DFT results

Q: What does GGA-PBE give for tetragonal Al1 Co2 Nb1 (P4/mmm) (remark: without LO-TO splitting)?
A: The highest-frequency Γ mode without LO–TO splitting is 336 cm^-1.

Task: estimate the GGA-PBEsol result for rhombohedral Cd1 Pb1 Se1 Te1 (R3m) (remark: without LO-TO splitting).
Answer: highest-frequency Γ mode without LO–TO splitting 131 cm^-1

Q: What does SevenNet-l3i5 (machine-learned potential) give for MnPtNi6 (P4/mmm) (remark: without LO-TO splitting)?
A: The highest-frequency Γ mode without LO–TO splitting is 270 cm^-1.

Task: estimate the MACE-MPA-0 (machine-learned potential) result for trigonal Ba1 O6 Re1 Sn1 Sr1 (P3m1) (remark: without LO-TO splitting).
Answer: highest-frequency Γ mode without LO–TO splitting 754 cm^-1

Q: What does PET-OMAD-S (machine-learned potential) give for hexagonal As1 Be2 Bi1 K2 (P-6m2) (remark: without LO-TO splitting)?
A: The highest-frequency Γ mode without LO–TO splitting is 549 cm^-1.

Q: What does PBEsol+D3 give for tetragonal Cd2 S1 Se1 (P4/mmm) (-1.6% [001] uniaxial strain) (remark: without LO-TO splitting)?
A: The highest-frequency Γ mode without LO–TO splitting is 243 cm^-1.

Q: What does PET-OMat-S (machine-learned potential) give for Hf4Zn3 (P6/mmm) (remark: without LO-TO splitting)?
A: The highest-frequency Γ mode without LO–TO splitting is 221 cm^-1.

Q: What does CHGNet 0.3.0 (machine-learned potential) give for cubic Mg1 O1 (F-43m) (remark: without LO-TO splitting)?
A: The highest-frequency Γ mode without LO–TO splitting is 424 cm^-1.
As measured, Mg1 O1 (rocksalt, Fm-3m) has a highest zone-centre phonon of 401 cm⁻¹ (powder, IR absorption).

Q: What does PET-OMAD-S (machine-learned potential) give for trigonal C1 Mo4 N3 Ti8 (P-3m1) (remark: without LO-TO splitting)?
A: The highest-frequency Γ mode without LO–TO splitting is 655 cm^-1.

Q: What does PET-OMat-S (machine-learned potential) give for a 2D slab of H8 Mg1 Y2 (remark: without LO-TO splitting)?
A: The highest-frequency Γ mode without LO–TO splitting is 1739 cm^-1.

Task: estimate the GGA-PBE result for monoclinic Ga3 N4 Y1 (Cm) (remark: without LO-TO splitting).
Answer: highest-frequency Γ mode without LO–TO splitting 665 cm^-1

Q: What does GGA-PBEsol give for NaCl-type SnSb (ε_biax = +2.4% in the (001) plane) (remark: without LO-TO splitting)?
A: The highest-frequency Γ mode without LO–TO splitting is 108 cm^-1.

Task: estimate the GGA-PBEsol result for hexagonal NiSe (P63/mmc) (remark: without LO-TO splitting).
Answer: highest-frequency Γ mode without LO–TO splitting 233 cm^-1

Task: estimate the GGA-PBEsol result for tetragonal As1 Br1 Ni2 (P-4m2) (remark: without LO-TO splitting).
Answer: highest-frequency Γ mode without LO–TO splitting 326 cm^-1

Task: estimate the PET-OMat-S (machine-learned potential) result for a 2D slab of Se2 Ta1 (in the TaS2 lattice) (remark: without LO-TO splitting).
Answer: highest-frequency Γ mode without LO–TO splitting 270 cm^-1

Task: estimate the MACE-MPA-0 (machine-learned potential) result for B2 PdCu (remark: without LO-TO splitting).
Answer: highest-frequency Γ mode without LO–TO splitting 197 cm^-1